Simulation summary

Task: estimate the PBEsol result for hcp Ru (remark: without LO-TO splitting).
Answer: top optical phonon 267 cm-1

Q: What does PBEsol give for monoclinic In2Al2P3Sb [#6] (remark: without LO-TO splitting)?
A: The top optical phonon is 373 cm-1.

Q: What does PBE give for Cu2AlGaO4 [P-3m1] (remark: without LO-TO splitting)?
A: The top optical phonon is 752 cm-1.

Task: estimate the PBE result for rhombohedral MgSnN2 [#160] (+3% uniaxial strain parallel to [0001]) (remark: without LO-TO splitting).
Answer: top optical phonon 632 cm-1

Task: estimate the PBEsol result for a 2D sheet of Sn3PbO4 (uniaxial strain of +1.6% in the sheet plane, transverse to the shortest primitive vector) (remark: without LO-TO splitting).
Answer: top optical phonon 513 cm-1

Q: What does GFN1-xTB (tight binding) give for orthorhombic Ga3Al3P5As [#25] (remark: without LO-TO splitting)?
A: The top optical phonon is 401 cm-1.

In experiments on unstrained AlAs (zinc blende, F-43m), the highest zone-centre phonon is 363 cm⁻¹ (Raman).
Task: estimate the LDA result for wurtzite AlAs (applied [0001]–[11-20] shear of +3%) (remark: without LO-TO splitting).
Answer: top optical phonon 363 cm-1

Task: estimate the PET-OMAD-S (machine-learned potential) result for Ga2PSb [P-4m2] (remark: without LO-TO splitting).
Answer: top optical phonon 319 cm-1

Task: estimate the r2SCAN+rVV10 result for 1T-TiSe2 (remark: without LO-TO splitting).
Answer: top optical phonon 304 cm-1

Q: What does MACE-MPA-0+D3(BJ) (machine-learned potential) give for a sheet of ZnCl2 (remark: without LO-TO splitting)?
A: The top optical phonon is 268 cm-1.

Task: estimate the r2SCAN result for Y3InC [Pm-3m] (-1.2% biaxial strain in the (110) plane) (remark: without LO-TO splitting).
Answer: top optical phonon 372 cm-1

Task: estimate the r2SCAN result for tetragonal CeRu2Si2 [#139] (-1% (001) biaxial strain) (remark: without LO-TO splitting).
Answer: top optical phonon 403 cm-1

Experimentally, unstrained C (diamond, Fd-3m) has a highest zone-centre phonon of 1332 cm⁻¹ (single crystal, Raman).
Task: estimate the GFN1-xTB (tight binding) result for cubic diamond (C) (+2% equibiaxial strain in (001), other strain components zero) (remark: without LO-TO splitting).
Answer: top optical phonon 1273 cm-1

Task: estimate the EAM (force field) result for rhombohedral Ta2WCo9 [#160] (remark: without LO-TO splitting).
Answer: top optical phonon 295 cm-1

Q: What does MACE-MPA-0 (machine-learned potential) give for hexagonal Ti3Co3PbSi2 [#189] (remark: without LO-TO splitting)?
A: The top optical phonon is 398 cm-1.

Q: What does PET-OMat-S (machine-learned potential) give for TaAlW5Mo [R3m] (remark: without LO-TO splitting)?
A: The top optical phonon is 304 cm-1.

Q: What does PBE+D3(BJ) give for trigonal WMoS2Se2 [#156] (+1% (0001) biaxial strain) (remark: without LO-TO splitting)?
A: The top optical phonon is 435 cm-1.

Task: estimate the PET-MAD-S 1.6 (machine-learned potential) result for triclinic TlKAs2F12 [#2] (remark: without LO-TO splitting).
Answer: top optical phonon 726 cm-1

Task: estimate the MACE-MPA-0 (machine-learned potential) result for KLaHfBiO6 [F-43m] (remark: without LO-TO splitting).
Answer: top optical phonon 756 cm-1

Experiment gives unstrained LiCoO2 (R-3m) a highest zone-centre phonon of 594 cm⁻¹ (powder, Raman mapping).
Q: What does PBEsol give for layered LiCoO2 [#166] (+4.5% uniaxial strain parallel to [0001]) (remark: without LO-TO splitting)?
A: The top optical phonon is 574 cm-1.

Q: What does PET-MAD-S 1.6 (machine-learned potential) give for half-Heusler HfNiSn [F-43m] (-4.5% uniaxial strain along [111], other dimensions held) (remark: without LO-TO splitting)?
A: The top optical phonon is 270 cm-1.

Task: estimate the SevenNet-0+D3(BJ) (machine-learned potential) result for tetragonal RbKMnF4 [#107] (remark: without LO-TO splitting).
Answer: top optical phonon 385 cm-1

Q: What does PBEsol give for orthorhombic SnSiO4 [#65] (+1.2% (010) biaxial strain) (remark: without LO-TO splitting)?
A: The top optical phonon is 806 cm-1.

Q: What does PBE+D3(BJ) give for monoclinic HfTiS4 [#10] (remark: without LO-TO splitting)?
A: The top optical phonon is 347 cm-1.